First-principles data

DFT-r2SCAN run on UMg2Rh5 (space group I4/mmm) finished: E_f = -0.6 eV/atom
r2SCAN+rVV10 run on Ba4Nb6O19 (space group I23) finished: E_f = -3.1 eV/atom
DFT-r2SCAN run on Ti3Tc2Pd (space group P4/mmm) finished: E_f = -0.6 eV/atom
r2SCANh run on Zn12Ge5O21(SO3) (space group P1) finished: E_f = -1.7 eV/atom
DFT-r2SCAN run on Ho2MgGe2 (space group P4/mbm) finished: E_f = -0.9 eV/atom
r2SCAN+rVV10 run on Cr2SiO8 (space group P-3) finished: E_f = -2.0 eV/atom
DFT-r2SCAN run on Pt5ZnAs (space group P4/mmm) finished: E_f = -0.4 eV/atom
r2SCAN+rVV10 run on SrIn2As2 (space group P63/mmc) finished: E_f = -0.8 eV/atom
DFT-r2SCAN run on HfGa (space group Pbcm) finished: E_f = -0.6 eV/atom
DFT-r2SCAN run on AuCu3-type YPd3 finished: E_f = -0.9 eV/atom [experiment: formation enthalpy -316 kJ/mol (direct synthesis calorimetry)]
DFT-r2SCAN run on Cu3NbO4 (space group Pnma) finished: E_f = -1.4 eV/atom
DFT-HSE06 run on BiSc3S6 (space group P21/m) finished: E_f = -1.7 eV/atom